First-principles data

r2SCAN+U predicts that trigonal CaFePoO6 in P-31c has an average volume per atom of 13 Å³ per atom.
DFT (r2SCAN) predicts that tetragonal SrCoSn3 in I4mm has an average volume per atom of 24 Å³ per atom.
DFT (r2SCAN) gives monoclinic FeNi2 in C2/m an average volume per atom of 11 Å³ per atom.
r2SCAN+rVV10 predicts that monoclinic C4H9CuNO3 in P2_1/c has an average volume per atom of 8 Å³ per atom.
DFT (r2SCAN) gives tetragonal SrLaMg2 in P4/mmm an average volume per atom of 34 Å³ per atom.
r2SCAN+rVV10 gives La5IrSe4 in I4/mmm an average volume per atom of 28 Å³ per atom.
r2SCAN+rVV10 predicts that BaSrAu in C2/m has an average volume per atom of 45 Å³ per atom.
r2SCAN+U predicts that monoclinic Rb3CePu2O9 in Cm has an average volume per atom of 17 Å³ per atom.
r2SCAN+rVV10 predicts that monoclinic RbFePuS3 in P2_1/m has an average volume per atom of 27 Å³ per atom.
r2SCAN+rVV10 predicts that monoclinic Zn2(O2)F4 in C2/m has an average volume per atom of 13 Å³ per atom.
DFT (r2SCAN) predicts that hexagonal ZrRuSi in P-62m has an average volume per atom of 16 Å³ per atom. As measured, it has a volume of 15.78 Å³/atom (diffraction).
r2SCAN+U predicts that FeHP2O7 in P21/c has an average volume per atom of 11 Å³ per atom.
DFT (r2SCAN) gives Ba2NiAgN in P4/mmm an average volume per atom of 24 Å³ per atom.
DFT (r2SCAN) predicts that hexagonal K6SrO4 in P6_3mc has an average volume per atom of 21 Å³ per atom.
DFT (r2SCAN) gives tetragonal Sc5MgRh4 in P4/mmm an average volume per atom of 18 Å³ per atom.
DFT (r2SCAN) gives orthorhombic Y7Rh2Te2 in Imm2 an average volume per atom of 27 Å³ per atom.
r2SCAN+rVV10 predicts that monoclinic Na2CeYTe4 in P2/m has an average volume per atom of 32 Å³ per atom.
DFT (r2SCAN) predicts that hexagonal CaMg14Hf in P-6m2 has an average volume per atom of 23 Å³ per atom.
DFT (r2SCAN) predicts that cubic LaMn4P12 in Im-3 has an average volume per atom of 15 Å³ per atom.
DFT (r2SCAN) predicts that CaNi4Sb12 in Im-3 has an average volume per atom of 23 Å³ per atom.
r2SCAN+rVV10 gives K2LiU2S6 in C2/m an average volume per atom of 27 Å³ per atom.
DFT (r2SCAN) gives orthorhombic TiNiRuZn in Pmmm an average volume per atom of 13 Å³ per atom.
DFT (r2SCAN) gives triclinic WMo in P-1 an average volume per atom of 16 Å³ per atom.
DFT (r2SCAN) gives TbPtIn in P-62m an average volume per atom of 22 Å³ per atom.